GeSi7 (R3m), -0.8% biaxial strain in the (0001) plane | GFN1-xTB (tight binding) (remark: doubtful: the gap is so narrow that the bands may be inverted) | hole effective mass m$_{h}$* harmonically averaged over directions 0.290 m0
α-BeI2 (Ibam), +1.6% uniaxial strain along [001] | PBE+D3(BJ) | strain energy E$_{s}$ 0.757 meV per atom | σ (uniaxial, tension positive) 0.480 GPa
gallium-I, +1% biaxial strain in the (100) plane | PBE (remark: doubtful: the k-mesh, or the interpolation on it, may be too coarse) | atomic volume 20.6 Å3/atom [measured: unstrained Ga (Cmce): volume 19.59 Å³/atom (diffraction)]
GeS2 (Pa-3) | PET-MAD-S 1.6 (machine-learned potential) (remark: doubtful: it includes the strain energy of another functional's geometry) | formation energy per atom 0.01 eV atom⁻¹ [measured: GeS2 (phase not stated): formation enthalpy -125.4 kJ/mol, or -0.4332 eV/atom (298 K)]
InGa$_{3}$N$_{3}$Sb (P3m1), -1.6% biaxial strain in the (0001) plane | LDA | atomic volume 14.7 Å3/atom
SiGe$_{2}$N$_{4}$ (P2$_{1}$/m), +1.5% biaxial strain in the (001) plane, other dimensions held | r²SCAN | mean NN distance 1.790 Å | minimum first-shell distance around N 1.736 Å | maximum first-shell bond length around nitrogen 1.870 Å
PtSeTe (P3m1), -2.4% uniaxial strain along [11-20] | PBE | atomic volume 24.2 Å3/atom
ScB$_{5}$N$_{6}$ (P3m1), on the lattice of AlB5N6 | PBE+D3(BJ) (remark: doubtful: the average over energy may be far from the value at the Fermi level itself, and can even change the other way) | electronic density of states near the Fermi level (within about 0.4 eV) 0.103 states/eV per atom
Hf$_{3}$Co$_{3}$Ge$_{2}$Si (P$\bar{6}$2m) | PBEsol (remark: doubtful) | net spin moment 0.05 μ_B/atom
AlScO$_{3}$ (Pnma) | PBE | atomic volume 10.8 Å3/atom [measured: volume 9.30 Å³/atom (diffraction)]
In$_{5}$Ga$_{3}$P$_{3}$Sb$_{5}$ (Pm) | r²SCAN | formation energy per atom -0.23 eV atom⁻¹
hexagonal-diamond Ge (P63/mmc) | r²SCAN (remark: without LO-TO splitting) | ω$_{max}$(Γ) 301 cm^-1 [measured: highest zone-centre phonon 299 cm⁻¹ (4-layer polytype, powder, Raman)]
TiVCN (P4/mmm), +1% uniaxial strain along [001] | CHGNet 0.3.0 (machine-learned potential) | atomic volume 9.5 Å3/atom
19H-silicon carbide (P3m1), +4.5% uniaxial strain along [0001], other dimensions held | MACE-MPA-0 (machine-learned potential) | strain energy E$_{s}$ 33.13 meV per atom | σ (uniaxial, tension positive) 21.32 GPa
MoNbN$_{2}$ (P3m1), at 10 GPa | PBEsol | atomic volume 11.3 Å3/atom
Mg$_{3}$ZnO$_{4}$ (Pm$\bar{3}$m), +2.4% shear strain between [001] and [110] | PBE | total (electronic + ionic) dielectric constant 13.8
Ba$_{3}$Al$_{2}$Si$_{2}$ (Immm) | vdW-DF-C09 | electronic density of states near the Fermi level (within about 0.2 eV) 0.528 states/eV per atom
VNbSe$_{4}$ (Cmmm), +2% biaxial strain in the (001) plane | MS2 | net spin moment 0.27 μ_B/atom
Pb2SSe, sheet, +1% uniaxial strain in its plane, at right angles to a shortest lattice vector | PBEsol (remark: doubtful) | electron affinity χ 3.13 eV
Ga$_{3}$AlP$_{2}$Sb$_{2}$ (Pmm2) | HSE06@PBE (remark: doubtful: the step to a band edge, which was taken from another method's bands, may not hold here) | computed lowest direct bandgap 0.886 eV
cubic lanthanum cobaltite | PBE | electronic density of states near the Fermi level (within about 0.2 eV) 0.782 states/eV per atom | spin polarization ratio near the Fermi energy -78.14 %
Mg$_{3}$HgZn$_{2}$O$_{6}$ (Cm) | LDA | computed lowest direct bandgap 0.708 eV
CdHfO3 (C2/m) | PBEsol | formation energy per atom -2.46 eV atom⁻¹
GeSi$_{3}$ (P$\bar{4}$m2), +2% biaxial strain in the (100) plane | PBE | frequency of the lowest Γ-point optical mode (negative values denote imaginary frequencies) 128.0 cm^-1